{"compound": "H3 V1 Zr1", "space_group": "Cmcm", "method": "PBE", "ΔE_f [eV per atom]": -0.25}
{"compound": "Mo2S3Se", "space_group": "P3m1", "system": "-1% uniaxial strain along [0001]", "method": "PBE0@PBE", "calculated energy gap [eV]": 1.75, "measured": "Mo2S3Se (alloy, P63/mmc): optical gap = 1.79 eV (1 layer, photoluminescence)"}
{"compound": "chalcopyrite copper aluminum selenide", "space_group": "I4̄2d", "method": "LDA", "cell volume per atom [Å³/atom]": 20.9, "measured": "volume = 21.54 Å³/atom (diffraction)"}
{"compound": "Co3 Ge1 Pt1 S2", "space_group": "R3̄m", "method": "PBEsol", "ΔE_f [eV per atom]": -0.13}
{"compound": "Co1 Ni2 Pt1", "space_group": "P4mm", "method": "WC", "magnetic moment per atom [μ_B/atom]": 0.88}
{"compound": "B2NP", "space_group": "P-6m2", "method": "PET-MAD-S 1.6+D3(BJ) (machine-learned potential)", "elastic constant C44 [GPa]": 2.15, "VRH Poisson's ratio": 0.323}
{"compound": "TaTi3Si4", "space_group": "Pmmm", "system": "-2.4% biaxial strain in the (100) plane", "method": "LDA", "d_max from Ta to its first coordination shell [Å]": 2.790, "relative change in the (100) interplanar spacing [%]": 2.647}
{"compound": "Ge2 Si2 Ti1 V1", "space_group": "F222", "system": "uniaxial strain ε = -1.6% along [100]", "method": "PET-OMAD-S (machine-learned potential)", "cell volume per atom [Å³/atom]": 13.8}